Computed values

At the GGA-PBEsol level, defect chalcopyrite CdGa2Te4 in I-4 (-2% biaxial strain in the (100) plane) shows an electron effective mass of 0.30 electron masses.
According to GGA-PBE, Ba2LaTaO6 in R-3 has a theoretical smallest direct gap of 3.913 eV.
At the PET-OMat-S (machine-learned potential) level, ZnGeN2 in Ima2 (at 5 GPa) shows a volume of 13 Å³ per atom. In the lab, ZnGeN2 (Pna21) at ambient pressure shows a volume of 11.40 Å³/atom (diffraction).
According to PET-OMat-S (machine-learned potential), Hg8S7Se in P3m1, trigonal has a bulk modulus of 47 GPa.
At the PW91 level, HfO4Ti in Cm, monoclinic (remark: doubtful) shows a hole mass (harmonic mean over directions) of 7.418 m_e.
At the PET-OMat-S (machine-learned potential) level, hcp Co in P63/mmc, hexagonal (-0.8% biaxial strain in the (0001) plane) shows a volume of 11 Å³ per atom. In the lab, unstrained Co (P63/mmc) shows a volume of 11.08 Å³/atom (diffraction).
At the PET-OMat-S (machine-learned potential) level, α-Ga2O3 (remark: without LO-TO splitting) shows a highest zone-center phonon of 643 cm⁻¹. Experiment gives Ga2O3 (corundum, R-3c) a highest zone-centre phonon of 686.7 cm⁻¹ (film, Raman scattering).
At the MACE-MPA-0 (machine-learned potential) level, SnPbSTe in R3m shows a formation energy of -0.4 eV per atom.
At the PET-OMat-S+D3(BJ) (machine-learned potential) level, orthorhombic perovskite CdO3Sn (+2.25% uniaxial strain along [010]) shows an energy relative to the unstrained cell of 3.773 meV/atom and a uniaxial stress, positive in tension of 4.206 GPa.
At the MACE-MPA-0 (machine-learned potential) level, CoFeMnNi in P2/m, monoclinic shows a bulk modulus of 147 GPa.
At the GGA-PBEsol level, N5Sc3Y2 in I4/mmm, tetragonal shows a lattice constant a of 3.295 Å, a lattice constant c of 23.09 Å, a density of 5.072 g/cm³ and a mean distance to the nearest neighbour of 2.238 Å.
At the GW (G0W0@PBE) level, InGaN2 in P3m1 (-1% biaxial strain in the (0001) plane) shows a theoretical band gap of 0.5 eV. Measurements on In0.5Ga0.5N (alloy, wurtzite, P63mc) find a band gap of 1.75 eV (film, 295 K, optical absorption).
At the PET-OMAD-S (machine-learned potential) level, C4HfMoTi2 in C2/m, monoclinic shows a shear modulus (Hill average) of 156.5 GPa, a Young's modulus (Hill average) of 388.2 GPa, a Poisson's ratio (Hill average) of 0.240, a longitudinal speed of sound in a polycrystal of 7.439 km/s, a transverse speed of sound in a polycrystal of 4.350 km/s and an elastic Debye temperature of 655.9 K.
At the GGA-PBE level, InGa2AlAs4 in Cm (remark: doubtful: the gap is so narrow that the bands may be inverted) shows an electron effective mass of 0.02 electron masses.
According to GGA-PBEsol, K2SeBr3I3 in R3m has a hole mass (harmonic mean over directions) of 0.812 m_e.
According to GGA-PBEsol, O2SnTeTi in Pmm2, orthorhombic (remark: doubtful: it includes the strain energy of another functional's geometry) has a formation energy of -1.5 eV per atom.
According to PET-OMat-S (machine-learned potential), AlGaN4Sc2 in Pmmm, orthorhombic has a formation energy of -1.2 eV per atom.
According to PET-OMat-S (machine-learned potential), Li2MnO8V3 in R3m, rhombohedral has a shear modulus (Hill average) of 33.53 GPa, a Young's modulus (Hill average) of 91.56 GPa, an elastic constant C11 of 208.1 GPa, an elastic constant C12 of 116.3 GPa, an elastic constant C13 of 62.25 GPa and an elastic constant C33 of 153.5 GPa.
At the PET-OMat-S (machine-learned potential) level, Fe2MnNi9 in P-3m1, trigonal (+3% uniaxial strain along [11-20]) shows a volume of 11 Å³ per atom.
At the GGA-PBE level, an ultrathin sheet of AsFPt (+3% uniaxial strain in its plane, at right angles to a shortest lattice vector, other dimensions held) shows a theoretical smallest direct gap of 2.089 eV.
At the MACE-MPA-0 (machine-learned potential) level, SrCaRu2O6 in Amm2 shows a volume of 12 Å³ per atom.
At the GGA-PBEsol level, BrK in Pm-3m, cubic (at 8 GPa) shows a lattice constant a of 3.630 Å, a density of 4.130 g/cm³, a mean distance to the nearest neighbour of 3.144 Å, a shortest distance from K to its first shell of neighbours of 3.144 Å, a longest distance from K to its first shell of neighbours of 3.144 Å and a change in volume of -21.32 %. Measurements on BrK (cubic, Fm-3m) at ambient pressure find a density of 2.75 g/cm³ (specific gravity).
According to GGA-PBEsol, O8Si3W in C2, monoclinic has a formation energy of -2.4 eV per atom.
At the GGA-PBE level, As6SbSn5 in Cm, monoclinic (-1% biaxial strain in the (100) plane) shows a lattice constant a of 7.348 Å, a lattice constant b of 11.93 Å, a lattice constant c of 7.791 Å, a density of 6.221 g/cm³, a mean distance to the nearest neighbour of 2.708 Å and a shortest distance from Sb to its first shell of neighbours of 2.691 Å.
According to r²SCAN, CGe2Mn2Y in P4/mmm, tetragonal (spins alternating (001) planes) has a density of states within about 0.4 eV of the Fermi level of 0.467 states/eV per atom and a largest spin moment on one atom of 2.627 μB.
At the GGA-PBE level, Co2CrFe3O8 in R-3m, rhombohedral (-1.5% biaxial strain in the (0001) plane) shows a density of states within about 0.4 eV of the Fermi level of 0.711 states/eV per atom, a spin polarisation near the Fermi level of -4.06 %, a largest spin moment on one atom of 3.413 μB, an energy relative to the unstrained cell of 3.943 meV/atom and a mean in-plane stress, positive in tension of -3.845 GPa.
At the MACE-MPA-0 (machine-learned potential) level, K2NbO6Ta in Fm-3m, cubic shows a volume of 13 Å³ per atom.
According to GGA-PBE, Al2AsP in R3m, rhombohedral (remark: without LO-TO splitting) has a highest zone-center phonon of 432 cm⁻¹.
According to GGA-PBE, β-O7Si2Y2 (+1% uniaxial strain along [001], other dimensions held) has an energy relative to the unstrained cell of 0.697 meV/atom and a uniaxial stress, positive in tension of 1.859 GPa.
At the GGA-PBEsol level, In3Lu in Pm-3m, cubic shows a mean Fermi velocity of 7.357 10⁵ m/s, a shear modulus (Hill average) of 28.80 GPa, a Young's modulus (Hill average) of 75.23 GPa, an elastic constant C11 of 101.6 GPa, an elastic constant C12 of 46.14 GPa and an elastic constant C44 of 29.56 GPa.
At the GGA-PBEsol level, CoFe3Ni4Pt4 in Pmm2, orthorhombic (+1% uniaxial strain along [100]) shows a density of states within about 0.4 eV of the Fermi level of 0.904 states/eV per atom, a spin polarisation near the Fermi level of -52.20 % and a largest spin moment on one atom of 3.058 μB.
At the HSE06@PBE level, Ag2NbO6Ta in R3, rhombohedral shows a theoretical band gap of 3.6 eV.